Rh$_{2}$Mn$_{2}$Ca$_{2}$AsP$_{3}$ (C2) by PET-OMat-S (machine-learned potential) -> formation energy -0.84 eV per atom
Au$_{2}$CuSn intermetallic (R3m), -1.5% biaxial strain in the (10-10) plane, other dimensions held by r²SCAN -> mean distance to the nearest neighbour 2.604 Å, shortest distance from Cu to its first shell of neighbours 2.577 Å, longest distance from Cu to its first shell of neighbours 2.669 Å
CuYIn intermetallic (P6$_{3}$/mmc) by PET-OMAD-S (machine-learned potential) (remark: without LO-TO splitting) -> highest zone-center phonon 190 cm⁻¹
MgHgZn2S4 (I-42m) by PBEsol -> volume 21.4 Å³ per atom
SnIr$_{2}$GeSe$_{8}$ (P-1) by optPBE-vdW -> formation energy -0.27 eV per atom
T′-La2CuO4 (I4/mmm), +2% biaxial strain in the (110) plane by PET-MAD-S 1.6 (machine-learned potential) (remark: without LO-TO splitting) -> highest zone-center phonon 472 cm⁻¹; vs experiment: unstrained La2CuO4 (Cmce): highest zone-centre phonon 684 cm⁻¹ (10 K, infrared reflectance with Kramers-Kronig analysis)
yttrium iridium silicide Y$_{2}$IrSi (Amm2), -2% uniaxial strain along [001] by PET-OMat-S (machine-learned potential) -> energy relative to the unstrained cell 1.863 meV/atom, uniaxial stress, positive in tension -1.316 GPa
ordered Hf$_{2}$Se$_{0.5}$S$_{0.5}$ (P-6m2) by HSE06 -> calculated band gap 0.00 eV